{"formula": "WMo6C7", "sg": "P-6m2", "case": "-1.6% biaxial strain in the (11-20) plane", "xc": "r2SCAN", "unit cell dimension a [Å]": 2.887, "unit-cell parameter c [Å]": 19.46, "density ρ [g/cm³]": 9.844, "average nearest-neighbor distance ⟨dNN⟩ [Å]": 2.169, "minimum distance from C to its nearest neighbors [Å]": 2.168, "longest C–X distance (X = first-shell neighbor) [Å]": 2.188}
{"formula": "strontium manganese indium oxide Sr2MnIn2O6", "sg": "I4/mmm, tetragonal", "xc": "PBE+U", "unit cell dimension a [Å]": 3.819, "unit-cell parameter c [Å]": 22.19}
{"formula": "cubic diamond (C)", "xc": "PBE", "unit cell dimension a [Å]": 3.568, "density ρ [g/cm³]": 3.513, "average nearest-neighbor distance ⟨dNN⟩ [Å]": 1.545, "shortest interatomic distance involving C [Å]": 1.545, "experiment": "a = 3.57 Å (diamond, natural diamond), density = 3.52 g/cm³ (diamond, CVD)"}
{"formula": "open-framework Si (Si24)", "sg": "Cmcm, orthorhombic", "case": "biaxial ε∥ = -1.5%, (001) plane", "xc": "PBE", "unit cell dimension a [Å]": 3.799, "cell length b [Å]": 10.60, "unit-cell parameter c [Å]": 12.87, "density ρ [g/cm³]": 2.159, "average nearest-neighbor distance ⟨dNN⟩ [Å]": 2.331, "minimum distance from Si to its nearest neighbors [Å]": 2.324, "experiment": "Si (Cmcm): a = 3.815, b = 10.684, c = 12.628 Å (single crystal, 100 K, single-crystal X-ray diffraction, on the paper's own axes); unstrained Si (Si24, Cmcm): density = 2.163 g/cm³"}
{"formula": "GaAl2P3", "sg": "P3m1", "xc": "PBEsol", "unit cell dimension a [Å]": 3.862, "unit-cell parameter c [Å]": 9.456, "density ρ [g/cm³]": 2.945, "average nearest-neighbor distance ⟨dNN⟩ [Å]": 2.363}
{"formula": "CoAg2Al3 intermetallic", "sg": "P3m1, trigonal", "xc": "PBE", "unit cell dimension a [Å]": 2.886, "unit-cell parameter c [Å]": 12.83, "density ρ [g/cm³]": 6.379, "average nearest-neighbor distance ⟨dNN⟩ [Å]": 2.617, "minimum distance from Al to its nearest neighbors [Å]": 2.429, "longest Al–X distance (X = first-shell neighbor) [Å]": 2.886}
{"formula": "zirconium hafnium titanium oxide ZrHfTi2O8", "sg": "P-1, triclinic", "case": "biaxial ε∥ = +1%, (001) plane", "xc": "PBE", "unit cell dimension a [Å]": 4.830, "cell length b [Å]": 5.718, "unit-cell parameter c [Å]": 5.653, "density ρ [g/cm³]": 5.735, "average nearest-neighbor distance ⟨dNN⟩ [Å]": 1.990, "minimum distance from Ti to its nearest neighbors [Å]": 1.963}
{"formula": "B1 AgBr", "xc": "PBEsol", "unit cell dimension a [Å]": 5.682, "density ρ [g/cm³]": 6.798, "average nearest-neighbor distance ⟨dNN⟩ [Å]": 2.841, "experiment": "a = 5.76 Å, density = 6.47 g/cm³ (face centered cubic)"}
{"formula": "TlAlSSe", "sg": "R3m", "xc": "PBEsol", "unit cell dimension a [Å]": 3.653, "unit-cell parameter c [Å]": 22.59, "density ρ [g/cm³]": 6.531, "average nearest-neighbor distance ⟨dNN⟩ [Å]": 2.668, "minimum distance from Se to its nearest neighbors [Å]": 2.556, "longest Se–X distance (X = first-shell neighbor) [Å]": 2.556}
{"formula": "Sn3SiC4", "sg": "P-43m, cubic", "xc": "PBE", "unit cell dimension a [Å]": 4.902, "density ρ [g/cm³]": 6.095, "average nearest-neighbor distance ⟨dNN⟩ [Å]": 2.034, "minimum distance from Si to its nearest neighbors [Å]": 1.941, "longest Si–X distance (X = first-shell neighbor) [Å]": 1.941}
{"formula": "PtV2P2Br2", "sg": "C2/m, monoclinic", "case": "-2% strain applied along the [100] axis", "xc": "PBE", "unit cell dimension a [Å]": 12.44, "cell length b [Å]": 3.505, "unit-cell parameter c [Å]": 6.266, "density ρ [g/cm³]": 6.493, "average nearest-neighbor distance ⟨dNN⟩ [Å]": 2.404, "minimum distance from V to its nearest neighbors [Å]": 2.292}
{"formula": "cadmium tin copper oxide CdSn2CuO4", "sg": "Pmm2, orthorhombic", "case": "P = 6 GPa", "xc": "r2SCAN+D3(BJ)", "unit cell dimension a [Å]": 5.358, "cell length b [Å]": 5.392, "unit-cell parameter c [Å]": 3.937, "density ρ [g/cm³]": 6.968, "average nearest-neighbor distance ⟨dNN⟩ [Å]": 2.026, "mean bond length between the Cu site and its 4 nearest neighbours [Å]": 1.925}
{"formula": "titanium niobium vanadium oxide Ti2NbVO8", "sg": "Pmmm, orthorhombic", "case": "biaxial ε∥ = +2%, (100) plane", "xc": "PBEsol", "unit cell dimension a [Å]": 2.906, "cell length b [Å]": 6.663, "unit-cell parameter c [Å]": 6.728, "density ρ [g/cm³]": 4.685, "average nearest-neighbor distance ⟨dNN⟩ [Å]": 1.965, "minimum distance from O to its nearest neighbors [Å]": 1.948}
{"formula": "yttrium cobalt boride YCo3B2", "sg": "P6/mmm, hexagonal", "case": "biaxial ε∥ = +2%, (0001) plane", "xc": "PBE", "unit cell dimension a [Å]": 5.100, "unit-cell parameter c [Å]": 2.963, "density ρ [g/cm³]": 7.147, "average nearest-neighbor distance ⟨dNN⟩ [Å]": 2.231, "minimum distance from Y to its nearest neighbors [Å]": 2.945, "longest Y–X distance (X = first-shell neighbor) [Å]": 2.963, "experiment": "unstrained YCo3B2 (P6/mmm): a = 5.031, c = 3.036 Å (polycrystal, powder XRD)"}
{"formula": "indium gallium arsenide In2GaAs3", "sg": "Imm2, orthorhombic", "xc": "PBE", "unit cell dimension a [Å]": 4.266, "cell length b [Å]": 12.80, "unit-cell parameter c [Å]": 6.043, "density ρ [g/cm³]": 5.273, "average nearest-neighbor distance ⟨dNN⟩ [Å]": 2.559, "minimum distance from As to its nearest neighbors [Å]": 2.499}
{"formula": "Ge7C", "sg": "P-43m, cubic", "xc": "PBEsol", "unit cell dimension a [Å]": 5.413, "density ρ [g/cm³]": 5.448, "average nearest-neighbor distance ⟨dNN⟩ [Å]": 2.229, "minimum distance from C to its nearest neighbors [Å]": 2.105, "longest C–X distance (X = first-shell neighbor) [Å]": 2.105}
{"formula": "hexagonal NiS", "case": "biaxial ε∥ = -1%, (0001) plane", "xc": "PBEsol", "unit cell dimension a [Å]": 3.372, "unit-cell parameter c [Å]": 5.127, "density ρ [g/cm³]": 5.972, "average nearest-neighbor distance ⟨dNN⟩ [Å]": 2.331, "minimum distance from S to its nearest neighbors [Å]": 2.331, "longest S–X distance (X = first-shell neighbor) [Å]": 2.331, "experiment": "unstrained NiS (NiAs type, P63/mmc): density = 5.5 g/cm³; unstrained NiS (β, B8, P63/mmc): a = 3.42, c = 5.3 Å"}
{"formula": "ScB2N3", "sg": "Cmcm, orthorhombic", "case": "P = 4 GPa", "xc": "rev-vdW-DF2", "unit cell dimension a [Å]": 2.692, "cell length b [Å]": 15.74, "unit-cell parameter c [Å]": 5.146, "density ρ [g/cm³]": 3.308, "average nearest-neighbor distance ⟨dNN⟩ [Å]": 1.537}
{"formula": "cobalt platinum palladium silicide CoPt2PdSi4", "sg": "Pm, monoclinic", "case": "biaxial ε∥ = +2%, (100) plane", "xc": "PBE", "unit cell dimension a [Å]": 5.365, "cell length b [Å]": 3.577, "unit-cell parameter c [Å]": 6.115, "density ρ [g/cm³]": 9.449, "average nearest-neighbor distance ⟨dNN⟩ [Å]": 2.390, "minimum distance from Pt to its nearest neighbors [Å]": 2.420}
{"formula": "NaH4N3C3O4", "sg": "P-1", "case": "+2% uniaxial strain along [001]", "xc": "PBE+D3(BJ)", "unit cell dimension a [Å]": 3.580, "cell length b [Å]": 9.031, "unit-cell parameter c [Å]": 9.351, "density ρ [g/cm³]": 1.885, "average nearest-neighbor distance ⟨dNN⟩ [Å]": 1.225, "minimum distance from O to its nearest neighbors [Å]": 0.988, "experiment": "NaH4N3C3O4 (P-1): a = 3.597, b = 9.126, c = 9.234 Å (on the paper's own axes)"}
{"formula": "vacancy-ordered double perovskite Cs2PtI6", "case": "biaxial ε∥ = +2.4%, (111) plane", "xc": "r2SCAN", "unit cell dimension a [Å]": 11.71, "density ρ [g/cm³]": 5.067, "average nearest-neighbor distance ⟨dNN⟩ [Å]": 3.009, "minimum distance from Cs to its nearest neighbors [Å]": 4.079, "longest Cs–X distance (X = first-shell neighbor) [Å]": 4.193, "relative change in the (111) interplanar spacing [%]": -1.258, "experiment": "unstrained Cs2PtI6 (Fm-3m): a = 11.361 Å (diffraction)"}
{"formula": "tantalum tungsten molybdenum phosphide TaWMo2P4", "sg": "Pmm2, orthorhombic", "case": "biaxial ε∥ = -1.6%, (001) plane", "xc": "r2SCAN", "unit cell dimension a [Å]": 3.159, "cell length b [Å]": 3.201, "unit-cell parameter c [Å]": 11.47, "density ρ [g/cm³]": 9.738, "average nearest-neighbor distance ⟨dNN⟩ [Å]": 2.449, "minimum distance from Mo to its nearest neighbors [Å]": 2.429}
{"formula": "lanthanum iron tungsten oxide La3FeWO9", "sg": "P6_3, hexagonal", "xc": "PBE+U", "unit cell dimension a [Å]": 9.548, "unit-cell parameter c [Å]": 5.391}
{"formula": "LiSmCrO4", "sg": "C2", "xc": "PBE+U", "unit cell dimension a [Å]": 5.392, "cell length b [Å]": 5.354, "unit-cell parameter c [Å]": 11.74, "β (conventional cell) [°]": 93.00}
{"formula": "Si2GeSb4", "sg": "P2_1/m, monoclinic", "xc": "PBE", "unit cell dimension a [Å]": 11.01, "cell length b [Å]": 4.117, "unit-cell parameter c [Å]": 11.11, "density ρ [g/cm³]": 4.424, "average nearest-neighbor distance ⟨dNN⟩ [Å]": 2.666, "β (conventional cell) [°]": 113.3}
{"formula": "D019 Ti3Ga", "sg": "P63/mmc", "xc": "PBEsol", "unit cell dimension a [Å]": 5.628, "unit-cell parameter c [Å]": 4.596, "density ρ [g/cm³]": 5.619, "average nearest-neighbor distance ⟨dNN⟩ [Å]": 2.768, "shortest interatomic distance involving Ga [Å]": 2.796, "experiment": "a = 5.75 Å (Ni3Sn type)"}
{"formula": "magnesium cadmium oxide Mg5Cd2O7", "sg": "I4/mmm, tetragonal", "xc": "PBE", "unit cell dimension a [Å]": 3.158, "unit-cell parameter c [Å]": 31.03, "density ρ [g/cm³]": 4.921, "average nearest-neighbor distance ⟨dNN⟩ [Å]": 2.116, "minimum distance from Cd to its nearest neighbors [Å]": 2.233, "longest Cd–X distance (X = first-shell neighbor) [Å]": 2.354}
{"formula": "rorisite (CaFCl)", "sg": "P4/nmm", "xc": "PBEsol", "unit cell dimension a [Å]": 3.851, "unit-cell parameter c [Å]": 6.751, "density ρ [g/cm³]": 3.135, "average nearest-neighbor distance ⟨dNN⟩ [Å]": 2.536, "experiment": "a = 3.89, c = 6.81 Å (X-ray diffraction)"}
{"formula": "CdZrNi2In intermetallic", "sg": "Cmmm, orthorhombic", "case": "+0.5% strain applied along the [001] axis", "xc": "PBEsol", "unit cell dimension a [Å]": 9.503, "cell length b [Å]": 9.828, "unit-cell parameter c [Å]": 3.559, "density ρ [g/cm³]": 8.709, "average nearest-neighbor distance ⟨dNN⟩ [Å]": 2.571, "minimum distance from Cd to its nearest neighbors [Å]": 2.700}
{"formula": "hafnium chromium niobium nitride HfCrNbN3", "sg": "Imm2, orthorhombic", "case": "P = 16 GPa", "xc": "PBEsol", "unit cell dimension a [Å]": 3.016, "cell length b [Å]": 4.290, "unit-cell parameter c [Å]": 9.002, "density ρ [g/cm³]": 10.42, "average nearest-neighbor distance ⟨dNN⟩ [Å]": 2.083}
{"formula": "potassium rubidium cadmium oxide KRbCd2O3", "sg": "R-3m, rhombohedral", "case": "P = 2 GPa", "xc": "PBE", "unit cell dimension a [Å]": 6.662, "unit-cell parameter c [Å]": 13.82, "density ρ [g/cm³]": 3.728, "average nearest-neighbor distance ⟨dNN⟩ [Å]": 2.392, "minimum distance from K to its nearest neighbors [Å]": 3.331, "longest K–X distance (X = first-shell neighbor) [Å]": 3.331}
{"formula": "Lu5Ni2Cd4 intermetallic", "sg": "Pbam, orthorhombic", "xc": "PBE", "unit cell dimension a [Å]": 7.833, "cell length b [Å]": 17.88, "unit-cell parameter c [Å]": 3.443}